First-principles data

- B2 TiBe: r²SCAN modulus of elasticity in shear 83 GPa, Young's modulus E 205 GPa
- orthorhombic Y2BeO4 (Pnma): DD-RSH-CAM with spin-orbit coupling calculated energy band gap 7.36 eV
- monoclinic Cu2HgSiSe3S (Cm): r²SCAN+rVV10 formation energy per atom -0.38 eV per atom
- hexagonal Pr3PdPt2Al3 (P-62m): r²SCAN (remark: 4f moments left out) net spin moment 0.00 μB per atom
- Na2CoGeO4 (Pc): r²SCAN+U atomic volume 13.3 Å³/atom; vs lab value: volume = 13.38 Å³/atom (diffraction)
- fct CoPt, (100) face: r²SCAN specific surface energy 2.20 J/m^2
- orthorhombic Ag3SbS4 (Pmn21), (110) face: r²SCAN+rVV10 (remark: perhaps lowered by a distortion) specific surface energy 0.28 J/m^2
- triclinic BaGa2GeS6 (P1): ensemble Monte Carlo (on r²SCAN's valleys corrected by HSE06) maximum of the electron velocity–field curve 0.60 10⁷ cm/s, applied field needed to bring electrons to 90% of their highest drift velocity 420 kV/cm, μe along the field (Monte Carlo) 25 cm² V⁻¹ s⁻¹, electron ⟨E⟩ at 100 kV/cm 0.051 eV, transient electron drift velocity averaged over the initial 50 nm at 100 kV/cm 0.222 10⁷ cm/s, electron vd (100 kV/cm) 0.23 10⁷ cm/s
- rhombohedral Li3YS3 (R-3), (11-23) face: r²SCAN specific surface energy 0.49 J/m^2
- orthorhombic NaGdTiO4 (Pbcm): r²SCAN+U net spin moment 0.00 μB per atom
- tetragonal V2SiO5 (I41/amd): Boltzmann equation in r²SCAN (remark: without scattering by spins) highest-to-lowest directional ratio of lattice thermal conductivity κl at 300 K obtained by solving the BTE with r2SCAN force constants 2.09, r2SCAN BTE phonon thermal conductivity κph in the direction of poorest heat conduction at 300 K 5.41 W/(m K), mean phonon thermal conductivity at 300 K calculated with the r2SCAN functional 9.33 W/(m K)
- Ho6ScSe8 (Fm-3m): r²SCAN atomic volume 24.3 Å³/atom